Calculated properties

Sn3Ge2Si3 (P3m1) / MACE-MPA-0 (machine-learned potential) / volume per atom 26.3 Å3/atom
CuZr₂Sb₃ (P4̄m2), (001) in-plane biaxial strain of +2% / PBEsol / volume per atom 21.9 Å3/atom [measured: unstrained CuZr2Sb3 (P-4m2): volume = 22.51 Å³/atom (diffraction)]
TaNi₃ (Pmmn) / r²SCAN / volume per atom 12.0 Å3/atom [measured: volume = 12.22 Å³/atom (diffraction)]
KNbS₃ (Amm2) / vdW-DF3-opt1 / volume per atom 23.1 Å3/atom
B₅P₂AsSb₂ (Imm2) / PET-OMAD-S (machine-learned potential) / volume per atom 14.2 Å3/atom
β-PbO2 (P42/mnm) / SCAN+rVV10 / volume per atom 14.0 Å3/atom [measured: volume = 13.88 Å³/atom (diffraction)]
NbPdSi (Pnma), uniaxially strained by +2% along [100] / HISS / volume per atom 14.9 Å3/atom
SiSb3 (R-3m) / SCAN+rVV10 / volume per atom 27.0 Å3/atom